Calculated properties

At the HSE06, as a correction to r2SCAN+rVV10 level, the (210) facet of Cu2HgSe2SiTe2 in C2 shows a HSE06 ionization potential of 5.35 eV and an electron affinity χ calculated with HSE06 of 4.51 eV.

According to HSE06, O7Sm3Ta in C2221 (remark: 4f levels left out) has a calculated E_g^dir of 5.37 eV and a calculated band gap in the presence of spin-orbit coupling of 5.02 eV.

At the r2SCAN level, the (111) facet of FeSi2Y in P21/m shows a specific surface energy of 1.33 J/m^2.

According to r2SCAN+rVV10, the (121) surface of Rb3GaSb2 in Ibam (remark: perhaps lowered by a distortion) has a specific surface energy of 0.27 J/m^2.

At the HSE06 level, spinel Y2CdS4 in Fd-3m shows a calculated VBM–CBM gap of 2.10 eV.

According to r2SCAN, the (01-1) surface of BiZrO4 in P-1 has an ionization energy of 6.08 eV.

At the HSE06 level, AgIn3P2Te2 in P-4m2 shows a calculated VBM–CBM gap of 0.68 eV.

At the r2SCAN+rVV10 level, 1T-GeS2 in P-3m1 (no spin) shows a ρ of 3.82 g cm⁻³ and an atomization energy per atom of 3.69 eV per atom. Experimentally, GeS2 (orthorhombic, Fdd2) has a density of 2.94 g/cm³ (single crystal). Experimentally, GeS2 (phase not stated) has a cohesive energy of 3.63 eV per atom (heats of formation).

According to r2SCAN, Sr7Pa4WF44 in P1 has a heat of formation of -3.66 eV per atom.

At the r2SCAN level, Hf6PtSn2 in P-62m shows a modulus of rigidity of 64 GPa and a tensile modulus of 165 GPa.

According to r2SCAN, the (112) facet of AlGeTa4 in I422 has an electron work function of 4.08 eV.

At the DD-r2SCANH with spin-orbit coupling level, O8Rb3Ta in I-42m shows a lowest direct band-to-band transition energy minus band gap in DD-r2SCANH of 0.16 eV.

At the HSE06 level, Er3Te2Tl in Immm (remark: 4f levels left out) shows a calculated VBM–CBM gap of 0.00 eV.

At the the study of adsorption in HSE06 (starting from r2SCAN's structures) level, the (211) surface of Nb3Sb in Pm-3n shows a H adsorption energy (HSE06) of -1.23 eV, a S adsorption energy (HSE06) of -3.77 eV and a HSE06 adsorption energy of H relative to that of S of 2.54 eV.

According to r2SCAN, Al8Fe4Ho in I4/mmm has a heat of formation of -0.38 eV per atom.

At the r2SCAN+rVV10 level, Cd2ZnS3 in Imm2 shows a magnetization M of 0.00 Bohr magnetons per atom.

According to HSE06, wurtzite GaP in P63mc has a calculated E_g^dir of 2.20 eV. In the lab, GaP (P63mc) shows a band gap of 2.19 eV (nanostructure, film, 10 K, photoluminescence excitation).

According to r2SCAN+U, O9SnV3 in Cc has an E_f(V_O) at the surface of 2.77 eV.

According to the study of doping limits (r2SCAN, against HSE06's band edges), CCdN2 in I-42d has a p-type pinning level E_pin − E_VBM of 1.15 eV.

At the r2SCAN level, Au3CsIn4 in Pnma (spin polarization neglected) shows an atomic volume of 29.7 Å3/atom.

At the r2SCAN level, Al16Rh7Ti6 in Fm-3m (remark: the magnetic order is undecided) shows a highest magnetic moment on any atom of 0.08 μB, a spontaneous magnetization of 0.02 T, an abs(P(E_F)) of 8 % and an energy advantage of parallel spin alignment over the best alternative arrangement of 0.0 meV per magnetic atom.

At the r2SCAN+rVV10 level, the (21-31) surface of Cs4BaI6 in R-3c shows a specific surface energy of 0.21 J/m^2.

At the HSE06 level, O8Sb6Te in R-3 shows a heat of formation of -1.05 eV per atom.

According to r2SCAN, Cl2Li4O in I4/mmm has a heat of formation of -2.02 eV per atom.